Computed values

crystal; symmetry; method; volume per atom [Å³/atom]; measured
tetragonal AmBi2BrO4; P4/mmm; r2SCAN; 18.0; -
HfNi15Sn4; P4/mmm; r2SCAN; 12.6; -
Ba2LaF8; Immm; r2SCAN; 15.4; -
rhombohedral intermetallic Cs4BeBi2; R-3m; r2SCAN+rVV10; 51.2; -
cubic intermetallic Nb3Mo13; Pm-3m; r2SCAN; 16.0; -
tetragonal intermetallic K2YbMgBi2; P-4m2; r2SCAN+rVV10; 35.9; -
monoclinic C2CoLi2O6; P21/c; r2SCAN+U; 12.7; -
monoclinic cesium rubidium molybdenum selenide CsRbMoSe4; P21/m; r2SCAN+rVV10; 34.4; -
TiCu5In2; P4/mmm; r2SCAN; 14.5; -
dolomite-type C2MgO6Sr; -; r2SCAN; 11.5; -
triclinic C9H6N2OS2; P-1; r2SCAN+rVV10; 11.1; volume 11.80 Å³/atom (293 K, diffraction)
TaMo4; I4/mmm; r2SCAN; 16.1; -
monoclinic intermetallic MgPdAu4; C2/m; r2SCAN; 16.9; -
triclinic C13H14N4O5; P-1; r2SCAN+rVV10; 8.8; -
half-Heusler NiSbTm; -; r2SCAN; 20.3; volume 20.26 Å³/atom (diffraction)
monoclinic strontium manganese nitride Sr2MnN2; C2/m; r2SCAN; 18.2; -